Computed values

A sheet of HfSe2 (P63/mmc) (1 layer) was studied in LDA, where its computed bandgap equals 0.77 eV. In the lab, bulk HfSe2 (P-3m1) shows a band gap of 1.13 eV.
Within LDA, Zr3S4Se2 (C2/m) is found to have a computed bandgap of 0.35 eV.
the (001) FeB-type LaSi surface (film 8.9 angstroms in thickness) was studied in PBE+D3(BJ), where its computed bandgap equals 0.00 eV. As measured, bulk LaSi (Pnma) has a band gap of 0 eV (a metal, no gap).
zinc cadmium sulfide (ZnCdS2) (P-4m2) was studied in HSE06@PBE, where its computed bandgap equals 2.52 eV.
the (100) In3P2Sb surface (I-4m2) (film 8.8 angstroms in thickness) was studied in r2SCAN+D3(BJ), where its computed bandgap equals 0.90 eV.
Cr2SbTe (P-6m2) was studied in HSE06, where its computed bandgap equals 0.00 eV.
Within HSE03, Cd4Hg2SSe5 (P1) is found to have a computed bandgap of 0.78 eV.
Within HSEsol, aluminum indium nitride (AlInN2) (P-4m2) is found to have a computed bandgap of 2.23 eV. When Al0.5In0.5N (alloy, wurtzite, P63mc) is measured, the optical gap is 2.56 eV (film, sputtered on sapphire, degenerate n-type 10^20-10^21 cm-3, Burstein-Moss shifted).
Within rVV10, a free-standing 2D crystal of aluminum nitride (AlN) (P-6m2) (1-layer) is found to have a computed bandgap of 2.73 eV. In experiments on bulk AlN (hexagonal), the band gap is 6.2 eV (300 K, direct).
Within HSE03, a free-standing 2D crystal of Sb2Se2Te (R-3m) (1-layer) is found to have a computed bandgap of 1.13 eV.
Within HSEsol, a (100)-oriented surface of magnesium zinc oxide (MgZn4O5) (C2/m) (film 17.4 angstroms in thickness) is found to have a computed bandgap of 1.17 eV. When Mg0.2Zn0.8O (wurtzite, P63mc) is measured, the band gap is 3.58 eV (film, 300 K, UV-Vis transmittance and reflectance).
The (001) surface of rock-salt CaSe (Fm-3m) (11.9 Å film) was studied in HSE06@PBE, where its computed bandgap equals 3.38 eV. Experimentally, bulk CaSe (NaCl type, Fm-3m) has a band gap of 3.85 eV (single crystal, 2 K, indirect, X conduction band to Γ valence band).
Within PBE+D3(BJ), a free-standing 2D crystal of Pt2SSe3 (C2/m) (2 monolayers) is found to have a computed bandgap of 0.00 eV.
A free-standing 2D crystal of Mo2SeTe3 was studied in LDA (remark: doubtful: the gap is so narrow that the bands may be crossed or inverted), where its computed bandgap equals 0.12 eV.
the (110) CrB-type YGe surface (Cmcm) (film 12.0 angstroms in thickness) was studied in PBE, where its computed bandgap equals 0.00 eV. In the lab, bulk YGe (Cmcm) shows a band gap of 0 eV (metallic, no gap).
the (110) thortveitite-type In2Ge2O7 surface (C2/m) (film 15.7 angstroms in thickness) was studied in PBE0@PBE, where its computed bandgap equals 4.12 eV. As measured, bulk In2Ge2O7 (C2/m) has a band gap of 4.43 eV.